| Crystal | Symmetry | System | observed | Functional | Remark | Result |
|---|---|---|---|---|---|---|
| GaScO3 | Cm | on the lattice of GaAlO3 | - | DFT-LDA | - | calculated band gap 3.5 eV |
| ZnN2O6 | Pa-3 | - | - | GGA-PBEsol | - | lattice constant a 7.484 Å; density 3.001 g/cm³; mean distance to the nearest neighbour 1.350 Å; shortest distance from N to its first shell of neighbours 1.255 Å; longest distance from N to its first shell of neighbours 1.255 Å |
| trigonal TaWS2Se2 | P3m1, #156 | biaxially strained by +1.5% in the (0001) plane | - | GGA-PBE | - | calculated band gap 0.0 eV |
| tetragonal Sr2ZrPbO6 | P4/mmm, #123 | - | - | MACE-MPA-0 (machine-learned potential) | - | volume 15 Å³/atom |
| trigonal IrPtCu | P3m1, #156 | - | - | GGA-PBE | - | density of states within about 0.2 eV of the Fermi level 1.291 states/eV per atom; mean Fermi velocity 3.399 10⁵ m/s |
| MgCd2ZnS4 | Pm | +2.4% biaxial strain in the (001) plane | - | r2SCAN+D4 | without LO-TO splitting | top optical phonon 330 cm-1 |
| cubic NbP | Fm-3m, #225 | - | - | AM05 | doubtful | density of states within about 0.2 eV of the Fermi level 0.713 states/eV per atom; mean Fermi velocity 6.867 10⁵ m/s |
| trigonal NbWC | P3m1, #156 | - | - | vdW-DF-C09 | - | volume 13 Å³/atom |
| trigonal Hf2ZrO6 | P-3m1, #164 | - | - | r2SCAN+rVV10 | - | mean electron mass 1.12 m_e |
| LaTe | Pm-3m | - | LaTe (Fm-3m): formation enthalpy = -279.2 kJ/mol (298 K, Knudsen effusion mass spectrometry) | r2SCAN+D3(BJ) | doubtful: it includes the strain energy of another functional's geometry | energy of formation -1.7 eV/atom |
| Sr5Zr3Si8 | C2 | - | - | GGA-PBE | - | energy of formation -0.4 eV/atom |
| SnSSe | C2 | - | - | DFT-LDA | - | volume 24 Å³/atom |
| rhombohedral LiTiO2 | R3m, #160 | - | - | SevenNet-0 (machine-learned potential) | - | volume 10 Å³/atom |
| GeTeO4 | Cmmm | at 10 GPa | - | GGA-PBEsol | - | longest distance from Ge to its first shell of neighbours 1.941 Å; change in volume -4.585 % |
| tetragonal Sc3Ti2N3O4 | I-4m2, #119 | - | - | SevenNet-l3i5 (machine-learned potential) | - | lowest optical phonon at the zone centre (negative if imaginary) -246.9 cm⁻¹ |
| quartz (SiO2) | P3221, #154 | - | - | LAK | doubtful | hole mass (harmonic mean over directions) 3.249 m_e |
| Si3N4 | P63/m | at 20 GPa, started as P63 | Si3N4 (γ, spinel, Fd-3m) at ambient pressure: band gap = 5.05 eV (direct) | r²SCAN | - | calculated smallest direct gap 5.388 eV |
| B2 FeAl | - | biaxially strained by +2.4% in the (001) plane | - | CHGNet 0.3.0 (machine-learned potential) | - | energy relative to the unstrained cell 5.666 meV/atom; mean in-plane stress, positive in tension 3.091 GPa |
| TaGe2 | P6222 | +3% uniaxial strain along [0001] | unstrained TaGe2 (P6222): volume = 15.79 Å³/atom (diffraction) | PET-OMat-S (machine-learned potential) | - | volume 17 Å³/atom |
| monoclinic SnReSe2Te2 | Pm, #6 | - | - | rev-vdW-DF2 | - | density of states within about 0.2 eV of the Fermi level 0.462 states/eV per atom |
| rhombohedral Cd4HgSSe4 | R3m, #160 | at a pressure of 4 GPa | - | GGA-PBE | - | volume 27 Å³/atom |
| monoclinic InGa2AlO6 | Cm, #8 | +1.5% equibiaxial strain in (100), other strain components zero | - | GGA-PBE | - | mean distance to the nearest neighbour 1.890 Å; shortest distance from In to its first shell of neighbours 2.149 Å; longest distance from In to its first shell of neighbours 2.252 Å |
| orthorhombic NaLi2F3 | Immm, #71 | at a pressure of 4.5 GPa | - | HSE06@PBE | - | calculated band gap 10.3 eV |
| rhombohedral GeS | R3m, #160 | - | GeS (alpha-SnS type, Pnma): bulk modulus = 40.7 GPa | DFT-LDA | - | bulk modulus 57 GPa |